compound	space group	case	lab value	functional	result
Au2Mg	P6_3/mmc	constrained to the Au2Al lattice	-	PBEsol	density of states within about 0.2 eV of the Fermi energy 0.289 states/eV per atom
C6H4N2O4	P21/c	at 3 GPa	C6H4N2O4 (P21/c) at ambient pressure: volume = 10.42 Å³/atom (diffraction)	r2SCAN+D3(BJ)	average volume per atom 8.9 Å³ per atom
tetracobalt nitride	Pm-3m	+2.25% biaxial strain parallel to (001), zero out-of-plane strain	-	GAM	net spin moment 1.39 μ_B/atom
W2Fe3Si	P6_3/mmc	uud spin arrangement	-	rMS-RPBEl	highest spin magnetic moment among all atomic sites 2.132 μ_B
TiWCoCu	Pm	-	-	r²SCAN	density of states within about 0.2 eV of the Fermi energy 0.519 states/eV per atom; near-EF spin polarization 12.06 %; highest spin magnetic moment among all atomic sites 1.208 μ_B
Cd4Sb2S	I4/mmm	-	-	WC	average volume per atom 26.9 Å³ per atom
ZrTiMoN3	I4mm	-	-	PBEsol	E_f -1.38 eV atom⁻¹
NaCu2VS4	P-42m	-	-	PBEsol	electron band mass 2.74 m₀
Nb3TiGe2Sn2	P3m1	-	-	PET-OMAD-S (machine-learned potential)	average volume per atom 19.2 Å³ per atom
antiperovskite Ca3SnO	Pm-3m	+1.5% strain along the [111] axis, no transverse cell relaxation	-	WC	ΔE vs. the undeformed cell 2.045 meV atom⁻¹; σ_uniaxial (tensile > 0) 1.970 GPa
YBiO2Se	Cmcm	+1.2% biaxial strain parallel to (100)	-	PBEsol	calculated Eg (direct) 1.853 eV
ordered In0.875Ga0.125As0.5P0.5	Pm	-	-	r²SCAN	calculated Eg (direct) 0.464 eV